Calculated properties

GGA-PBEsol run on clinoenstatite (magnesium metasilicate), +3.6% uniaxial strain along [100], other dimensions held finished: mean distance to the nearest neighbour = 1.710 Å, shortest distance from O to its first shell of neighbours = 1.604 Å, longest distance from O to its first shell of neighbours = 1.695 Å
GGA-PBE run on rhombohedral CaCo4O8 (R-3m, No. 166), -1% uniaxial strain along [0001] finished: largest spin moment on one atom = 0.417 μB
r²SCAN run on tetragonal LaZnAsO (P4/nmm, No. 129), at 4 GPa finished: computed band gap = 0.75 eV [lab value: LaZnAsO (tetragonal ZrCuSiAs-type, P4/nmm) at ambient pressure: band gap = 1.5 eV (quoted from earlier work)]
SevenNet-0 (machine-learned potential) run on trigonal ordered Cd0.5Zn0.5O (P3m1, No. 156) finished: elastic Debye temperature = 283.8 K
GGA-PBE run on GaAl2B2N5 (R3m), -3.6% uniaxial strain along [0001], other dimensions held (remark: without LO-TO splitting) finished: highest zone-center phonon = 1197 cm-1
RPBE run on Co3ZnN (Pm-3m), spins ferromagnetic (remark: doubtful: it includes the strain energy of another functional's geometry) finished: formation energy = -0.03 eV/atom
rev-vdW-DF2 run on Ga8Te2Se3S3 (Cm) finished: electron effective mass = 0.14 m_e
GGA-PBE run on TiSi2 (Fm-3m) finished: density of states within about 0.2 eV of the Fermi level = 1.076 states/eV per atom, mean Fermi velocity = 3.580 10⁵ m/s
GGA-PBEsol run on rhombohedral Fe2Co3Pt3 (R-3m, No. 166) finished: density of states within about 0.2 eV of the Fermi level = 1.007 states/eV per atom, spin polarisation near the Fermi level = -66.96 %, largest spin moment on one atom = 2.847 μB
GGA-PBE run on InSe, sheet, -1% biaxial strain in its plane finished: computed smallest direct gap = 1.633 eV
GGA-PBEsol run on orthorhombic Cs2Sn2Cl3Br3 (Pmm2, No. 25), +2.4% biaxial strain in the (001) plane finished: hole mass (harmonic mean over directions) = 0.094 m_e, energy relative to the unstrained cell = 4.006 meV/atom, mean in-plane stress, positive in tension = 0.727 GPa
Stillinger-Weber (force field) run on zinc-blende ZnS, +2.4% uniaxial strain along [111] finished: volume = 19.9 Å³/atom [lab value: unstrained ZnS (F-43m): volume = 20.51 Å³/atom (diffraction)]
GGA-PBEsol run on tetragonal barium triselenide (P-421m, No. 113) finished: computed smallest direct gap = 1.018 eV [lab value: smallest direct gap = 1.7 eV (powder, optical absorption edge)]
B3LYP run on ScInN2 (P3m1), -0.75% biaxial strain in the (0001) plane finished: computed band gap = 2.97 eV
TPSS run on YScCoNi (Pmc21) finished: density of states within about 0.2 eV of the Fermi level = 0.840 states/eV per atom
GGA-PBEsol run on trigonal HfVTiO6 (P3m1, No. 156), at 15 GPa finished: density of states within about 0.2 eV of the Fermi level = 0.267 states/eV per atom, spin polarisation near the Fermi level = 100 %, largest spin moment on one atom = 0.897 μB